Computed values

Y2C electride (space group R-3m, no. 166) by PBE → atomic volume 23.1 A^3/atom; vs measured: volume = 22.71 Å³/atom (diffraction)
fcc Rh by HSEsol → atomic volume 13.2 A^3/atom; vs measured: volume = 13.75 Å³/atom (diffraction)